Crystal	Space group	Theory	Result	measured
ZnHgRb$_{2}$F$_{6}$	No. 225	DFT (r2SCAN)	shortest Zn–F distance 2.02 Å; shortest Hg–F distance 2.29 Å; shortest Rb–F distance 3.05 Å	-
ZrNb3In2C2	P3m1	DFT (r2SCAN)	C$_{abs}$/V of a small sphere in water (400–700 nm) 11 μm²/μm³; C$_{abs}$/V of a small sphere in water (700–1350 nm) 5.3 μm²/μm³	-
CrTi$_{3}$P$_{6}$O$_{24}$	No. 146	hybrid DFT (HSE06)	calculated min. direct gap 1.45 eV; calculated E$_{g}$ (with SOC) 1.39 eV	-
Zn$_{5}$Sr$_{2}$Ge$_{3}$	No. 99	DFT (r2SCAN)	formation energy from the elements -0.42 eV per atom	-
Ir$_{3}$Ge$_{7}$	No. 229	DFT (r2SCAN)	bulk modulus 163 GPa	-
Ta$_{3}$SeIBr$_{6}$	No. 156	r2SCAN+rVV10	Ta 5d orbital occupancy per atom 3.9; centre of gravity of the occupied Ta 5d states with respect to the top of the valence band -2.64 eV; Se 4p orbital occupancy per atom 4.3; centre of gravity of the occupied Se 4p states with respect to the top of the valence band -3.02 eV; I 5p orbital occupancy per atom 5.2; centre of gravity of the occupied I 5p states with respect to the top of the valence band -3.18 eV	-
MoBi$_{2}$O$_{6}$	No. 136	DFT (r2SCAN)	cell volume per atom 14.5 Å^3/atom	MoBi2O6 (Pca21): volume 13.62 Å³/atom (diffraction)
CuPdZrSc	No. 216	DFT (r2SCAN)	imaginary part of the interband dielectric function at 3 eV 7.4; imaginary part of the interband dielectric function at 5 eV 9.2	-
U$_{3}$LaCs$_{2}$O$_{12}$	No. 166	DFT (r2SCAN)	average Bader charge of Cs 0.93 e; average Bader charge of La 2.25 e; average Bader charge of U 3.02 e; average Bader charge of O -1.10 e	-
Te2I	Pnma	r2SCAN+rVV10 shifted to the HSE06 gap	calculated absorption edge offset above E$_{g}$ 0.30 eV; direct-transition absorption onset at α = 10 × 10⁴ cm⁻¹ 1.67 eV; direct contribution to the absorption coefficient at 589 nm 46 per μm; η$_{max}$ of an ideal 0.5 μm thick solar cell (direct transitions only) 22.4 %	-
UCa$_{2}$Rb$_{3}$O$_{6}$	No. 12	r2SCAN+U	effective electron mass at 16° to the [10$\bar{1}$] direction 3.9 m_0; effective electron mass at 9° to the [101] direction 5.1 m_0; electron effective mass along b 6.3 m_0	-
W$_{2}$MgO$_{6}$	No. 31	r2SCAN+U	average Bader volume per Mg atom 4.8 Å³; average Bader volume per W atom 9.8 Å³; average Bader volume per O atom 13.3 Å³	-
PaFe$_{2}$F$_{11}$	No. 72	r2SCAN+U	shortest Fe–F distance 1.93 Å; shortest Pa–F distance 2.19 Å	-
CuPd$_{2}$Ca$_{8}$	No. 8	DFT (r2SCAN)	formation energy from the elements -0.24 eV per atom	-
Au$_{5}$Pd	No. 65	DFT (r2SCAN)	44 component of the elastic stiffness tensor in Voigt notation 42.3 GPa; 55 component of the elastic stiffness tensor in Voigt notation 28.8 GPa; 66 component of the elastic stiffness tensor in Voigt notation 35.5 GPa	-
inverse perovskite InTm$_{3}$N	-	DFT (r2SCAN)	average Bader charge of Tm 1.41 e; average Bader charge of In -2.19 e; average Bader charge of N -2.04 e	-